At the HISS level, Pd$_{6}$HfGe$_{4}$ in No. 187 shows an average volume per atom of 15.6 Å^3/atom.
According to CHGNet 0.3.0 (machine-learned potential), CeSI in Pbca (remark: doubtful: it relaxed to a cell whose proportions differ from the given one's by over 8%) has an average volume per atom of 31.3 Å^3/atom. When it is measured, the volume is 30.90 Å³/atom (diffraction).
According to DFT-PBEsol, chalcopyrite zinc germanium arsenide has an average volume per atom of 22.4 Å^3/atom. Experimentally, it has a volume of 22.40 Å³/atom (diffraction).
According to WC, Lu2Cu2SrPbSe6 in Amm2 has an average volume per atom of 23.0 Å^3/atom.